DFT results

Formula & Symmetry & System & Theory & Calculated band-gap energy [eV] & observed \\
\hline
La4CuZn & P4/mmm & (110) surface, 5.2 Å film & HSE12 & 0.00 & - \\
Zr3S & I-4 & (100) surface, 10.7 Å film & r2SCAN+SOC & 0.00 & - \\
vacancy-ordered double perovskite Cs$_{2}$TeBr$_{6}$ & - & - & HSE & 2.82 & optical gap = 1.9 eV (powder, absorption edge) \\
Au3 Pd4 Ta2 & C2/m & - & DFT-LDA & 0.00 & - \\